Calculated properties

Ga6P5As in #21 | DFT (r2SCAN) | computed band gap: 1.78 eV
PbSb2O6-type SrSb2O6 in #162 | HSE06@PBE | computed band gap: 4.70 eV [lab value: band gap 5.0 eV (powder, optical)]
HfTlAlAs2 in #115 | r2SCAN+rVV10 | computed band gap: 0.00 eV
TiVO4 in #113 | DFT (r2SCAN) | computed band gap: 0.00 eV
Al2PAs in P3m1 | GW (G0W0@PBE) | computed band gap: 2.39 eV
InGa2AlO6 in R3, +2% uniaxial strain along [0001] | HSE06@PBE | computed band gap: 3.93 eV
Ge2ZrTiO6 in #160, -2.4% uniaxial strain along [0001] | optB88-vdW | computed band gap: 2.53 eV
Na2H2SbCl in Pm, at 3 GPa | DFT (LDA) | computed band gap: 0.27 eV
ScInN2 in #166 | DFT (PBE) | computed band gap: 1.85 eV
Rb2NiTe2 in #71, -1% uniaxial strain along [010] | PBE0 | computed band gap: 1.93 eV
Ba2TiSnO6 in #225, at 6 GPa | GW (G0W0@PBE) | computed band gap: 4.90 eV
tetragonal PbVO3, spins alternating (110) planes | hybrid DFT (HSE06) | computed band gap: 2.93 eV